Calculated properties

At the HSE06 level, elpasolite Rb2NaInF6 (remark: without LO-TO splitting) shows a highest optical phonon frequency at Γ of 507 cm-1.

At the r²SCAN level, Ba2LaNbO6 in C2/m (-1% uniaxial deformation along [100]) (remark: without LO-TO splitting) shows a highest optical phonon frequency at Γ of 766 cm-1.

At the PBEsol level, B4PBiSb2 in R3m (remark: without LO-TO splitting) shows a highest optical phonon frequency at Γ of 735 cm-1.

At the r2SCAN+D3(BJ) level, WSeTe in Pm (remark: without LO-TO splitting) shows a highest optical phonon frequency at Γ of 283 cm-1.

According to rVV10, InAlTe2 in Cm (remark: without LO-TO splitting) has a highest optical phonon frequency at Γ of 327 cm-1.

According to r²SCAN, AuZn4 in I4/mmm (remark: without LO-TO splitting) has a highest optical phonon frequency at Γ of 191 cm-1.

According to MACE-MPA-0 (machine-learned potential), Mg6RuIn2 in P-62m (remark: without LO-TO splitting) has a highest optical phonon frequency at Γ of 229 cm-1.

At the PBEsol level, Sc3Pt2 in P-3m1 (remark: without LO-TO splitting) shows a highest optical phonon frequency at Γ of 248 cm-1.

According to SevenNet-0 (machine-learned potential), TlGaAl3As5 in Imm2 (remark: without LO-TO splitting) has a highest optical phonon frequency at Γ of 333 cm-1.

At the PBEsol level, Sn3Se4 in C2/m (remark: without LO-TO splitting) shows a highest optical phonon frequency at Γ of 189 cm-1.

At the PBEsol level, Ba4PbO5 in I4 (remark: without LO-TO splitting) shows a highest optical phonon frequency at Γ of 375 cm-1.

At the AM05 level, Mg2SiO4 in Fd-3m (remark: without LO-TO splitting) shows a highest optical phonon frequency at Γ of 810 cm-1. Experiment gives it a highest zone-centre phonon of 837 cm⁻¹ (spinel, powder, micro-Raman).